Calculated properties

formula, symmetry, system, functional, result, experiment
Hf₃TiO₈, "P4/mmm, #123", at 20 GPa, optB86b-vdW+U, calculated smallest direct gap 2.074 eV, -
E-phase TiNiSi, -, -2% biaxial strain in the (001) plane, PBE, lattice constant a 6.036 Å; lattice constant b 3.590 Å; lattice constant c 7.131 Å; density 5.788 g/cm³; mean distance to the nearest neighbour 2.380 Å; shortest distance from Ni to its first shell of neighbours 2.296 Å, "TiNiSi (Pnma): a = 6.148, b = 3.67, c = 7.017 Å (diffraction, on the paper's own axes)"
Tm₂V₁₇B₂, "C2/m, #12", -, PBE, formation energy 0.07 eV/atom, -
Ba₂ZrTiO₆, "P4/mmm, #123", -2% uniaxial strain along [110], PBE+SOC, calculated band gap 2.29 eV, "unstrained Ba2ZrTiO6 (alloy, Pm-3m): band gap 3.3 eV (diffuse reflectance)"